## PbGeO₄ [Cmmm], at the lattice parameters of SnGeO₄
GGA-PBE results
calculated energy gap: 0.00 eV

## ordered ZnS₀.₅Se₀.₅ [P6̄m2], at 4 gigapascals
LDA results
calculated energy gap: 0.00 eV

## MgAg2Al [Fm-3m], on the lattice of MgAg2Cd
r²SCAN results
calculated energy gap: 0.00 eV

## ordered WSe₁.₅Te₀.₅, ultrathin sheet
HSE06@PBE results
calculated energy gap: 2.01 eV

## HfO₂ [P4₂/nmc], under biaxial strain of -1.5% in the (001) plane
GGA-PBE results
calculated energy gap: 4.59 eV
measured: unstrained HfO2 (monoclinic, P21/c): band gap 5.7 eV

## GaAl₂N₃ [P3m1], ordered P3m1 structure with 17% unlike-atom pairs
GGA-PBE results
calculated energy gap: 3.11 eV
measured: GaAl2N3 (alloy, P63mc): band gap 4.87 eV (film, optical transmittance and reflectance)

## ordered Si₀.₆₂₅Ge₀.₃₇₅ [P4̄3m], under biaxial strain of -2.4% in the (111) plane
PBE0@PBE results
calculated energy gap: 1.40 eV

## PbZrO₃ [Pm3̄m], at 5 gigapascals
HSEsol results
calculated energy gap: 3.41 eV

## H2CdO2 [P-3m1], -2.4% biaxial strain in the (0001) plane
PBEsol+D3(BJ) results
calculated energy gap: 1.62 eV
measured: H2CdO2 (P-3m1): band gap 4.45 eV (nanostructure, 40 nm, optical absorption)

## Sr2LaBiO6 [P4/mmm]
HSE results
calculated energy gap: 0.00 eV

## elpasolite Cs2LiYCl6 [Fm-3m], +2% uniaxial strain along [110], other dimensions held
r²SCAN results
calculated energy gap: 5.45 eV
measured: unstrained Cs2LiYCl6 (Fm-3m): band gap 7.5 eV (estimate from optical spectroscopy)

## CuPt-ordered InGaAs2 [R3m], +2% biaxial strain in the (0001) plane, other dimensions held
GGA-PBEsol results
calculated energy gap: 0.00 eV
measured: unstrained Ga0.5In0.5As (alloy, F-43m): band gap 0.75 eV

## MnFe₂CoNi₈ [Pmm2]
WC results
calculated energy gap: 0.00 eV

## TiO₂ [P3₁21]
GGA-PBEsol results
calculated energy gap: 3.39 eV
measured: TiO2 (phase not stated): band gap 3.2 eV

## SrZrNi₄P₄ [C2/m], at 9 gigapascals
GGA-PBE results
calculated energy gap: 0.00 eV

## Ga₂AlP₂As [P3m1], at 2 gigapascals
GGA-PBEsol results
calculated energy gap: 1.33 eV